Simulation summary

## rutile NiF2 (space group P42/mnm), +1.6% biaxial strain in the (001) plane
PBEsol+U results
remark: doubtful
orientationally averaged effective hole mass (harmonic average): 2.181 m_0

## harmunite (CaFe2O4)
DFT (r2SCAN) results
magnetic moment per atom: 0.0 Bohr magnetons per atom

## orthorhombic TaVN2 (space group Imm2)
DFT-PBE results
electronic DOS in a window of about ±0.2 eV centered on the Fermi energy: 0.090 states/eV per atom
VRH shear modulus G: 235.4 GPa
E_VRH: 569.1 GPa
Poisson's ratio νH in the Hill approximation: 0.209
aggregate compressional wave velocity VP: 7.645 km/s
speed of sound (shear waves, polycrystal): 4.639 km/s

## Hf3S5Se, freestanding sheet, ε_biax = +1.5% in plane
RPBE results
electron affinity χ: 4.9 eV

## BiSb3S6, sheet
PBE0@PBE results
remark: doubtful
electron affinity χ: 3.3 eV

## rhombohedral KH3F4 (space group R-3c)
DFT-PBE results
V/N: 13 Å^3/atom
measured: volume = 11.86 Å³/atom (diffraction)

## orthorhombic ZnGeN2, +3% (001) biaxial strain, out-of-plane dimension fixed
HSE06@PBE results
calculated band gap: 2.8 eV
measured: ZnGeN2 (Pna21): band gap = 3.4 eV (vapor-liquid-solid grown, photoluminescence)

## chalcopyrite AgInSe2 (space group I-42d)
r²SCAN+D4 results
calculated band gap: 0.4 eV
measured: band gap = 1.2 eV (chalcopyrite, 298 K)